Calculated properties

DFT (r2SCAN) gives yttrium(II) hydride (YH₂) [Fm3̄m] (cell parameters taken from LaH₂) (remark: without LO-TO splitting) a highest zone-center phonon frequency of 860 cm⁻¹.

DFT (LDA) gives PbSiP2 [P3m1] (at 4 GPa) (remark: without LO-TO splitting) a highest zone-center phonon frequency of 536 cm⁻¹.

DFT-PBEsol gives tetragonal lead titanium oxide ((001)-plane biaxial strain: +3%) (remark: doubtful; without LO-TO splitting) a highest zone-center phonon frequency of 597 cm⁻¹. Measurements on unstrained PbTiO3 (tetragonal perovskite, P4mm) find a highest zone-centre phonon of 626.8 cm⁻¹ (ceramic, 300 K, unpolarised Raman).

PET-OMat-S (machine-learned potential) predicts that Hf₂ZrTi₂N₅ [R3m] (remark: without LO-TO splitting) has a highest zone-center phonon frequency of 542 cm⁻¹.

PET-OMat-S (machine-learned potential) gives hcp Co [P63/mmc] (+0.8% biaxial strain in the (0001) plane) (remark: without LO-TO splitting) a highest zone-center phonon frequency of 265 cm⁻¹.

PET-OMAD-S (machine-learned potential) predicts that tantalum mononitride (TaN) [P6₃/mmc] (remark: without LO-TO splitting) has a highest zone-center phonon frequency of 663 cm⁻¹.

DFT-PBEsol gives NaZnAs [P4/nmm] ((001)-plane biaxial strain: +1.5%) (remark: without LO-TO splitting) a highest zone-center phonon frequency of 226 cm⁻¹.

DFT (LDA) predicts that SnGeO₂ [P4/nmm] ((001)-plane biaxial strain: -1.5%) (remark: without LO-TO splitting) has a highest zone-center phonon frequency of 564 cm⁻¹.

DFT (r2SCAN) gives lanthanum dialuminide (LaAl₂) [P6/mmm] (remark: without LO-TO splitting) a highest zone-center phonon frequency of 336 cm⁻¹.

MACE-MPA-0 (machine-learned potential) gives Ge₇S₂Se₅ [R3̄m] (remark: without LO-TO splitting) a highest zone-center phonon frequency of 217 cm⁻¹.

rVV10 predicts that 2H-molybdenum(IV) telluride [P6₃/mmc] (remark: without LO-TO splitting) has a highest zone-center phonon frequency of 271 cm⁻¹. As measured, it has a highest zone-centre phonon of 290 cm⁻¹ (micro-Raman).

DFT-PBE gives InGaAlP₃ [Imm2] ((001)-plane biaxial strain: -1%) (remark: without LO-TO splitting) a highest zone-center phonon frequency of 424 cm⁻¹.

SevenNet-0+D3(BJ) (machine-learned potential) gives a 2D form of tungsten disulphide (WS₂) (strained +1% along both in-plane axes) (remark: without LO-TO splitting) a highest zone-center phonon frequency of 407 cm⁻¹.

DFT-PBEsol gives CaMgAsCl [Pmm2] (remark: without LO-TO splitting) a highest zone-center phonon frequency of 333 cm⁻¹.

EAM (force field) predicts that B2 nickel monoaluminide (ε_[111] = +2%, uniaxial) (remark: without LO-TO splitting) has a highest zone-center phonon frequency of 326 cm⁻¹.

PET-OMat-S (machine-learned potential) gives CoCu₃ [Cmmm] (remark: without LO-TO splitting) a highest zone-center phonon frequency of 260 cm⁻¹.

MACE-MPA-0 (machine-learned potential) predicts that SnCu₅O₆ [P3m1] (remark: without LO-TO splitting) has a highest zone-center phonon frequency of 473 cm⁻¹.

DFT-PBEsol predicts that NiAl₂ [P3̄m1] (remark: without LO-TO splitting) has a highest zone-center phonon frequency of 359 cm⁻¹.

SevenNet-0 (machine-learned potential) gives wurtzite ZnTe [P63mc] (remark: without LO-TO splitting) a highest zone-center phonon frequency of 156 cm⁻¹. Experiment gives ZnTe (F-43m) a highest zone-centre phonon of 176.8 cm⁻¹ (inelastic neutron scattering at room temperature).

optB88-vdW gives tellurium-I (sheared by +1.5% between the [11̄00] and [0001] axes) (remark: without LO-TO splitting) a highest zone-center phonon frequency of 115 cm⁻¹. In experiments on unstrained Te (crystalline tellurium (helical chains), P3121), the highest zone-centre phonon is 144 cm⁻¹ (Raman spectroscopy).

DFT (LDA) predicts that AsB3O6 [C2] (remark: without LO-TO splitting) has a highest zone-center phonon frequency of 1499 cm⁻¹.

DFT-PBE predicts that TiW [Cmmm] ((010)-plane biaxial strain: +3%) (remark: without LO-TO splitting) has a highest zone-center phonon frequency of 210 cm⁻¹.

SevenNet-0 (machine-learned potential) predicts that TiV₂NbO₈ [Cmm2] (remark: without LO-TO splitting) has a highest zone-center phonon frequency of 733 cm⁻¹.

DFT-PBEsol gives cubic strontium titanium oxide [Pm3̄m] ((110)-plane biaxial strain: +0.8%) (remark: without LO-TO splitting) a highest zone-center phonon frequency of 530 cm⁻¹. In experiments on unstrained SrTiO3 (cubic perovskite, Pm-3m), the highest zone-centre phonon is 546 cm⁻¹ (earlier experimental reports).